Calculated properties

Cs3 Rb1 Si4 (space group Cc, no. 9) (nonmagnetic calculation) was studied in r²SCAN, where its theoretical density equals 3.19 g/cc and its E_coh equals 2.83 eV/atom.
Within r²SCAN, K1 P3 Zn4 (space group R-3m, no. 166) is found to have a modulus of rigidity of 36 GPa and a Young modulus of 89 GPa.
F6 K1 Rb2 Y1 (space group R-3, no. 148) was studied in r²SCAN, where its cell volume per atom equals 19.8 Å3/atom.
Within r²SCAN+rVV10, Tl2SCl6 (space group Fm-3m) is found to have a cell volume per atom of 25.0 Å3/atom.
Within PBEsol+DMFT at 600 K with a fixed double counting, Fe2 Mo3 N6 (space group P-31m, no. 162) (double counting: fixed, kelvin: 600) is found to have a spectral weight on magnetic ions normalised to the total at the poorer edge of the DMFT energy gap, assigned 0 if there is no gap or a broad band sets it of 0.0 %.
Within r²SCAN, Ga2 Nb1 Zn1 (space group I-4m2, no. 119) is found to have a cell volume per atom of 15.6 Å3/atom.
Cl6 K1 Os1 (space group C2/m, no. 12) was studied in r²SCAN+rVV10, where its cell volume per atom equals 27.5 Å3/atom.
Within r²SCAN+rVV10, K1 Nb1 O6 W1 (space group Cc, no. 9) is found to have a calculated smallest direct band-gap energy Eg,dir of 3.76 eV.
Within r²SCAN, Fe1 Nb2 Ni2 Ta4 (space group I4/mcm, no. 140) is found to have a modulus of rigidity of 67.9 GPa and a Young modulus of 185 GPa.
Within GGA-PBE, La3 Mn1 N5 (space group I4/mcm, no. 140) is found to have a magnetic moment of 0.09 μB per atom.
Cr3 Li2 O8 V1 (space group P4332, no. 212) was studied in r²SCAN+U, where its magnetic moment equals 0.00 μB per atom.
Within r²SCAN, Mo1 Na3 Se3 (space group R-3, no. 148) is found to have an enthalpy of formation of -0.99 eV/atom.
CuInSnS4 thiospinel (space group Imma, no. 74) was studied in r²SCAN+rVV10, where its enthalpy of formation equals -0.61 eV/atom.
Experimentally, B1 F4 K1 (Pnma) has a formation enthalpy of -1882 kJ/mol, or -3.251 eV/atom (298.15 K, National Bureau of Standards critical evaluation of thermochemical measurements). Within r²SCAN+rVV10, B1 F4 K1 (space group I41/a, no. 88) is found to have an enthalpy of formation of -3.27 eV/atom.
RbVCl3 (space group P63/mmc) was studied in PBEsol+DMFT at 600 K, where its magnetic-ion contribution to the states at the poorer edge of that gap equals 87 %.
Within the free ion's multiplets, UCo2P2 (space group P4/nmm) is found to have an effective paramagnetic moment μ_eff of the isolated f-electron ion at 300 K of 3.7 μ_B.
WMoC2 (space group P63/mmc) was studied in GGA-PBE, where its magnetic moment equals 0.00 μB per atom.
Within r²SCAN, K4 Mg1 Si2 Zn1 (space group C2/m, no. 12) is found to have a magnetic moment of 0.00 μB per atom.
WPt3Zn (space group Imm2) (no spin) was studied in r²SCAN, where its modulus of rigidity equals 90 GPa and its Young modulus equals 242 GPa.
Ba1 O7 Pr2 Sc2 (space group P42/mnm, no. 136) was studied in r²SCAN, where its cell volume per atom equals 14.4 Å3/atom.
AcBC2N2 (space group P-1) was studied in r²SCAN, on the structure from r²SCAN, of the electrons alone, at long wavelengths, where its refractive index from the r2SCAN meta-GGA equals 2.787 and its optical birefringence from the r2SCAN functional equals 1.531.
HgBeCrF4 (space group P42/mmc) was studied in r²SCAN+rVV10, where its enthalpy of formation equals -2.58 eV/atom.
Within r²SCAN, Ir1 La2 O6 (space group P21/c, no. 14) is found to have a maximum on-site magnetic moment of 1.11 μ_B, a net magnetization of 0.00 T and an energy change from FM to the most stable non-FM ordering of -20.8 meV per magnetic atom.
Ba1 Co1 O4 Si1 (space group Pm, no. 6) was studied in r²SCAN+U, where its magnetic moment equals 0.00 μB per atom.
Cs2Sn4Se9 (space group C2) was studied in r²SCAN, where its calculated smallest direct band-gap energy Eg,dir equals 1.68 eV.
Within r²SCAN+rVV10, N2 S1 Th2 (space group P-3m1, no. 164) is found to have a magnetic moment of 0.00 μB per atom.
Within r²SCAN+rVV10, Cs1 Ge1 Lu1 S4 (space group R-3, no. 148) is found to have a theoretical density of 3.82 g/cc, an E_compound − E_competing phases of 89 meV atom⁻¹ and an E_coh of 4.47 eV/atom.
Ge3 Ir1 Ni3 Sb1 (space group Pm, no. 6) was studied in r²SCAN, where its theoretical density equals 9.83 g/cc, its E_compound − E_competing phases equals 57 meV atom⁻¹, its E_coh equals 4.66 eV/atom and its density of states at the Fermi energy equals 0.41 per eV per atom.
CaHf2O2 (space group R-3m) was studied in r²SCAN, where its modulus of rigidity equals 106 GPa and its Young modulus equals 262 GPa.
Bi1 O6 Pa1 Ra2 (space group R-3, no. 148) was studied in HSE, where its calculated band-gap energy equals 4.09 eV.
Bi1 Lu1 O6 Ra2 (space group Fm-3m, no. 225) was studied in r²SCAN, where its enthalpy of formation equals -2.62 eV/atom.
Cl12 Fe4 K3 (space group P1, no. 1) was studied in r²SCAN+U+rVV10, where its theoretical density equals 2.65 g/cc and its E_compound − E_competing phases equals 41 meV atom⁻¹.